DFT-PBE predicts that orthorhombic Y2BiNbO7 (No. 74) has a volume of 14.1 Å³ per atom.

DFT (LDA) gives SnSi11 (C2) (remark: doubtful: it relaxed to a cell whose proportions differ from the given one's by over 8%) a volume of 20.8 Å³ per atom.

Measurements on CdO (Fm-3m) find a volume of 12.95 Å³/atom (diffraction). PET-OMAD-S (machine-learned potential) predicts that monteponite (cadmium oxide) has a volume of 13.0 Å³ per atom.

In the lab, OsS2 (Pa-3) shows a volume of 14.79 Å³/atom (diffraction). DFT-PBEsol gives erlichmanite (osmium disulfide) a volume of 14.7 Å³ per atom.

optB88-vdW gives monoclinic WHf3S5Se3 (No. 6) a volume of 22.1 Å³ per atom.

As measured, PbTe (Fm-3m) has a volume of 33.61 Å³/atom (298 K, diffraction). DFT-PBE gives altaite (lead telluride) a volume of 35.2 Å³ per atom.

As measured, CdIn2S4 (Fd-3m) has a volume of 22.48 Å³/atom (diffraction). DFT-PBEsol gives orthorhombic cadmium indium sulfide (CdIn2S4) (No. 40) a volume of 25.2 Å³ per atom.

PET-OMAD-S (machine-learned potential) predicts that SiSn (F-43m) has a volume of 26.9 Å³ per atom.